DFT results

## AlPO4 (aluminum phosphate) (P21)
DFT-PBEsol results
formation energy: -2.7 eV/atom
experiment: AlPO4 (α, berlinite): formation enthalpy -1733.8 kJ/mol (298.15 K)

## Ti-Rh-Ag-Al compound TiRhAgAl (I-4m2)
DFT-HSE06 results
remark: doubtful: the cell is unstable against strain in DFT
elastic constant C11: 125.4 GPa
elastic constant C12: 210.3 GPa
elastic constant C13: 135.4 GPa
elastic constant C33: 216.9 GPa
elastic constant C44: 15.59 GPa

## TaPd7 (Fm-3m)
DFT-r2SCAN results
formation energy: -0.3 eV/atom

## Hf2MnPt9 (I4/mmm)
PBEsol+DMFT results
remark: not the ground state
largest lasting moment of a d shell in the paramagnet: 4.054 μB
largest instantaneous moment of a d shell: 4.134 μB

## UCu2Si2 (uranium copper silicide) (P4/nmm)
DFT-PBEsol results
volume: 15 Å³/atom
experiment: UCu2Si2 (I4/mmm): volume 15.75 Å³/atom (diffraction)

## HfWCSi (R3m)
DFT-r2SCAN results
lattice constant a: 3.244 Å
lattice constant c: 18.74 Å
density: 11.74 g/cm³
mean distance to the nearest neighbour: 2.290 Å
shortest distance from Hf to its first shell of neighbours: 2.246 Å
longest distance from Hf to its first shell of neighbours: 2.246 Å

## V-Sn compound V2Sn (I4/mmm), +4.5% equibiaxial strain in (001)
PET-MAD-S 1.6 (machine-learned potential) results
energy relative to the unstrained cell: 41.65 meV/atom
mean in-plane stress, positive in tension: 8.585 GPa

## RuFe2ZnC (P4/mmm)
DFT-PBEsol results
density of states within about 0.2 eV of the Fermi level: 0.670 states/eV per atom
spin polarisation near the Fermi level: -48.67 %
largest spin moment on one atom: 1.877 μB
magnetocrystalline anisotropy (positive for an easy axis): 0.239 meV/atom
magnetocrystalline anisotropy per volume (positive for an easy axis): 3.406 MJ/m³
orbital moment of the most magnetic element: 0.060 μB

## CuMnGaS3 (copper manganese gallium sulfide) (P1), parallel spins
WC results
largest spin moment on one atom: 4.287 μB

## Cr-Fe-Al compound CrFeAl (I4mm)
DFT-PBEsol results
volume: 11 Å³/atom

## Rb2MoBr5I (I4mm)
DFT-PBEsol results
volume: 33 Å³/atom

## β-tin (I41/amd), +2.4% strain applied along the [001] axis
DFT-PBEsol results
remark: doubtful
energy relative to the unstrained cell: 3.040 meV/atom

## CsSbTe2 (R3m)
DFT-PBEsol results
bulk modulus: 28 GPa

## Co-Pd compound Co5Pd4 (I4/mmm)
DFT-r2SCAN results
density of states within about 0.2 eV of the Fermi level: 0.773 states/eV per atom
spin polarisation near the Fermi level: -68.27 %
largest spin moment on one atom: 2.094 μB

## Sr2BiI (strontium bismuth iodide) (P4/mmm), fixed Ca2BiI cell
DFT-HSE06 results
calculated band gap: 0.0 eV

## Ca-In-Pb compound CaIn2Pb (P4/mmm)
AM05 results
density of states within about 0.2 eV of the Fermi level: 0.451 states/eV per atom
mean Fermi velocity: 7.844 10⁵ m/s

## LaSO (Cmce), -3.6% biaxial strain in the (010) plane, other dimensions held
SCAN results
energy relative to the unstrained cell: 38.79 meV/atom
mean in-plane stress, positive in tension: -9.371 GPa

## C26H10F4S4 (P21/c)
r²SCAN+D3(BJ) results
hole mass (harmonic mean over directions): 4.868 m_e

## GeGa2S4 (C2/m)
r²SCAN0 results
calculated smallest direct gap: 2.101 eV

## K2InBiI6 (potassium indium bismuth iodide) (R3)
DFT-PBEsol results
volume: 45 Å³/atom

## Ti-Ru-Pt compound Ti3Ru2Pt (P4/mmm), fixed Sc3Ru2Pt cell
DFT-r2SCAN results
mean distance to the nearest neighbour: 2.774 Å
mean distance from the Ti site to its 14 nearest neighbours: 2.978 Å

## GdLa3O (P4/mmm)
PBEsol+U results
net magnetic moment: 0.0 μB/atom

## Pb2CdNSb (P4/mmm)
DFT-HSE06 results
remark: doubtful: it includes the strain energy of another functional's geometry
formation energy: 0.4 eV/atom

## Sr-Ir-Co compound SrIrCo (Imma)
DFT-r2SCAN results
density of states within about 0.2 eV of the Fermi level: 0.625 states/eV per atom
spin polarisation near the Fermi level: -17.25 %
shear modulus (Hill average): 35.63 GPa
Young's modulus (Hill average): 95.72 GPa
largest spin moment on one atom: 1.878 μB
Poisson's ratio (Hill average): 0.343

## TaRhNi4 (F-43m)
DFT-PBEsol results
bulk modulus: 263 GPa

## Ca-Ru-Co-Sn compound Ca2RuCoSn4 (Amm2), +1% equibiaxial strain in (001)
HISS+SOC results
remark: doubtful: the cells may be in different spin or electronic states, so their differences needn't come from the stated change
density of states within about 0.2 eV of the Fermi level: 0.444 states/eV per atom

## PbMg2Se2Te (P3m1)
DFT-PBEsol results
calculated band gap: 0.6 eV

## SrIn2O4 (I4/mmm)
MACE-MPA-0+D3(BJ) (machine-learned potential) results
shear modulus (Hill average): 43.50 GPa
Young's modulus (Hill average): 115.3 GPa
elastic constant C11: 182.1 GPa
elastic constant C12: 31.06 GPa
elastic constant C13: 78.79 GPa
elastic constant C33: 304.0 GPa

## S (P42/mnm)
r²SCAN+rVV10 results
remark: doubtful: the k-mesh, or the interpolation on it, may be too coarse
volume: 23 Å³/atom
experiment: S (Fddd): volume 25.76 Å³/atom (298 K, diffraction)

## Ti-Fe-Al compound Ti2Fe3Al (P4/mmm), uniaxially strained by +3% along [001], zero transverse strain
DFT-r2SCAN results
mean distance to the nearest neighbour: 2.528 Å
shortest distance from Al to its first shell of neighbours: 2.544 Å
longest distance from Al to its first shell of neighbours: 2.932 Å

## KLiZnTe2 (I-4m2)
DD-RSH-CAM results
calculated band gap: 2.8 eV

## ZrS (zirconium monosulfide) (P4/nmm), +1% strain applied along the [100] axis
vdW-DF3-opt1 results
density of states within about 0.2 eV of the Fermi level: 0.679 states/eV per atom
mean Fermi velocity: 4.856 10⁵ m/s
energy relative to the unstrained cell: 0.411 meV/atom
uniaxial stress, positive in tension: 0.839 GPa